Calculations on AlInO₃ (space group R3c) with LAK yield a computed bandgap energy of 3.38 eV.

With SevenNet-0 (machine-learned potential), we obtain for Li2TaNbSe6 (space group R3) a V/N of 22.7 Å³/atom.

With HSE, we obtain for anatase-type ZrO₂ (space group I4₁/amd) a computed direct band gap of 5.794 eV. In the lab, ZrO2 (monoclinic, P21/c) shows a smallest direct gap of 5.3 eV (electron energy loss spectroscopy).

With PET-OMat-S+D3(BJ) (machine-learned potential), we obtain for WMoS₂Se₂ (space group P6̄m2) (-1.5% equibiaxial strain in (0001)) a V/N of 18.2 Å³/atom.

With GGA-PBEsol, we obtain for a 2D form of NiCl₂ a maximum spin magnetic moment on a single atom of 1.441 Bohr magnetons.

With PET-OMat-S (machine-learned potential), we obtain for MnGeO₃ (space group R3c) (at a pressure of 5 GPa) (remark: not the ground state) a V/N of 10.1 Å³/atom. Experimentally, MnGeO3 (Pbca) at ambient pressure has a volume of 12.20 Å³/atom (diffraction).

Calculations on Mn₄Sn₂P (space group I4/mcm) with GGA-PBE yield a V/N of 15.3 Å³/atom.

Calculations on cubic WO₃ ([001] axis strained by +2%, remaining dimensions unchanged) with GW (G0W0 from LDA) yield a computed direct band gap of 2.172 eV. Experimentally, unstrained WO3 (P21/c) has a smallest direct gap of 3.5 eV (direct optical gap, photoelectrochemical).

With GGA-PBE, we obtain for WRuCuAl (space group Pmmm) (at a pressure of 7.5 GPa) a V/N of 13.8 Å³/atom.

Calculations on Heusler LiIrGa₂ (+3% (001) biaxial strain, out-of-plane dimension fixed) with r²SCAN yield an average nearest-neighbor distance of 2.664 Å, a shortest Ga–neighbor distance in the first coordination shell of 2.664 Å and a largest Ga–ligand distance in the first coordination shell of 2.664 Å.

With revPBE, we obtain for Hf₃Mo₃C₄Si₂ (space group P3̄m1) (same cell size and shape as Ti₃Mo₃C₄Si₂) a DOS within ~0.4 eV of EF of 0.413 states/eV per atom.

With GGA-PBEsol, we obtain for CdCu₃SnSiO₈ (space group R3m) a computed bandgap energy of 0.21 eV.

Calculations on TiPtSSe₃ (space group P3m1) with r²SCAN+D3(BJ) yield a DOS within ~0.2 eV of EF of 0.182 states/eV per atom.

Calculations on simple cubic Ge with vdW-DF-cx yield a V/N of 20.2 Å³/atom. As measured, Ge (Fd-3m) has a volume of 22.64 Å³/atom (298 K, diffraction).

Calculations on In₂Au₂O₃S₃ (space group C2) (+2% equibiaxial strain in (100)) with PW91 yield a computed bandgap energy of 0.28 eV.

With PBE+D3(BJ), we obtain for Au₂BrI (space group Amm2) (+2% equibiaxial strain in (010)) a cell parameter a of 3.880 Å, a lattice parameter b of 6.950 Å, a unit-cell parameter c of 8.589 Å, a mass per unit volume of 8.614 g cm⁻³, an average nearest-neighbor distance of 2.636 Å and a shortest I–neighbor distance in the first coordination shell of 2.693 Å.